Calculations on CAsF5N2OSe2 (P2_1/c) with HISS yield a computed direct band gap of 3.542 eV.

With DFT-HSE06, we obtain for Ga (R-3m, No. 166) a V/N of 18.5 Å³/atom. When Ga (Cmcm) is measured, the volume is 18.68 Å³/atom (257 K, diffraction).